Computed values

Q: What does HSEsol give for a freestanding sheet of HfZrS<sub>2</sub>Se<sub>2</sub>?
A: The calculated band gap is 1.22 eV.

Q: What does r2SCAN give for orthorhombic Ca<sub>2</sub>NiH<sub>4</sub> (space group Cmmm, orthorhombic)?
A: The calculated band gap is 0.00 eV.

Q: What does r2SCAN give for monoclinic ScAlN<sub>2</sub> (space group C2/m, monoclinic) (under biaxial strain of -0.8% in the (010) plane)?
A: The calculated band gap is 1.15 eV.

Q: What does r2SCAN give for tellurium-I (uniaxial strain ε = -0.8% along [11-20]) (remark: doubtful: the gap is so narrow that the bands may be crossed or inverted)?
A: The calculated band gap is 0.11 eV.
Experimentally, unstrained Te (P3121) has a band gap of 0.33 eV.

Q: What does PBE0@PBE give for tetragonal aluminum niobate (space group P-4m2, tetragonal) (under an applied pressure of 20 GPa)?
A: The calculated band gap is 5.11 eV.

Task: estimate the PBE result for rhombohedral MgCdTe<sub>2</sub> (space group R3m, rhombohedral) (under biaxial strain of -0.75% in the (0001) plane).
Answer: calculated band gap 1.38 eV

Q: What does HSE06 give for monoclinic Pb<sub>2</sub>ZrHfO<sub>6</sub> (space group Cm, monoclinic) (keeping the Pb<sub>2</sub>ZrTiO<sub>6</sub> lattice)?
A: The calculated band gap is 3.76 eV.

Q: What does WC give for trigonal YScAlN<sub>3</sub> (space group P3m1, trigonal)?
A: The calculated band gap is 0.25 eV.

Task: estimate the HSE06@PBE result for orthorhombic SnGeO<sub>4</sub> (space group Cmmm, orthorhombic) (under biaxial strain of +1.5% in the (001) plane).
Answer: calculated band gap 2.59 eV

Task: estimate the AM05 result for In2PAs (space group P3m1) (+2% biaxial strain in the (0001) plane) (remark: doubtful: the gap is so narrow that the bands may be crossed or inverted).
Answer: calculated band gap 0.06 eV

Task: estimate the PBEsol+D3(BJ) result for trigonal Al<sub>5</sub>InN<sub>6</sub> (space group P31m, trigonal) (under biaxial strain of -3% in the (0001) plane).
Answer: calculated band gap 3.16 eV

Q: What does GW (G₀W₀@PBE) give for tetragonal zirconium dioxide (space group P4<sub>2</sub>/nmc, tetragonal) (under an applied pressure of 2.5 GPa)?
A: The calculated band gap is 5.57 eV.
Experiment gives ZrO2 (tetragonal, P42/nmc) at ambient pressure a band gap of 5.8 eV.